Simulation summary

crystal & space group & theory & equilibrium volume predicted by a machine-learned interatomic potential [A^3/atom] & MLIP formation energy (MLIP-relaxed structures) [eV/atom] & ΔE$_{MLIP}$ vs. competing phases (all phases MLIP-relaxed) [meV/atom] & observed \\
\hline
AgScMoO$_5$ & #14 & the learned potential PET-MAD, at its own relaxed structure and not DFT's & 12.94 & -2.273 & 59 & - \\
CaCu4O3 & P-4m2 & the learned potential PET-MAD, at its own relaxed structure and not DFT's & 18.28 & -0.933 & 261 & - \\
Zr2GeN4 & I-42d & the learned potential PET-MAD, at its own relaxed structure and not DFT's & 12.93 & -1.173 & 95 & - \\
Al71P8 & P3 & the learned potential PET-MAD, at its own relaxed structure and not DFT's & 17.00 & -0.068 & 81 & - \\
TlHfPSe$_6$ & #14 & the learned potential PET-MAD, at its own relaxed structure and not DFT's & 30.13 & -0.642 & 36 & - \\
BaCo$_4$Pt$_2$ & #147 & the learned potential PET-OMATPES, at its own relaxed structure and not DFT's & 17.42 & -0.335 & 59 & - \\
Ta3F & C2/m & the learned potential PET-MAD, at its own relaxed structure and not DFT's & 16.65 & -0.934 & 113 & - \\
spinel Zr$_3$N$_4$ & - & the learned potential PET-MAD, at its own relaxed structure and not DFT's & 13.55 & -1.817 & 7 & Zr3N4 (I-43d): volume = 10.94 Å³/atom (diffraction) \\
Ag$_4$HfV$_4$O$_{14}$ & #2 & the learned potential PET-OMATPES, at its own relaxed structure and not DFT's & 17.36 & -2.036 & 34 & - \\
Zn$_2$Ru$_2$O$_5$ & #6 & the learned potential PET-MAD, at its own relaxed structure and not DFT's & 11.19 & -1.263 & 66 & - \\
LaVF$_7$ & #2 & the learned potential PET-OMATPES, at its own relaxed structure and not DFT's & 13.35 & -3.716 & 3 & - \\
AgTe & #2 & the learned potential PET-MAD, at its own relaxed structure and not DFT's & 27.84 & -0.047 & 37 & AgTe (Pnma): volume = 25.74 Å³/atom (diffraction) \\
BaCoNbN3 & Cmc21 & the learned potential PET-OMATPES, at its own relaxed structure and not DFT's & 14.35 & -0.729 & 117 & - \\
Y$_2$In$_2$O$_5$ & #119 & the learned potential PET-MAD, at its own relaxed structure and not DFT's & 16.74 & -2.672 & 178 & - \\
Pt7Ta4Te6 & P63/m & the learned potential PET-MAD, at its own relaxed structure and not DFT's & 23.73 & -0.428 & 181 & - \\
Nb$_3$Cr$_2$In & #2 & the learned potential PET-OMATPES, at its own relaxed structure and not DFT's & 16.63 & 0.038 & 82 & - \\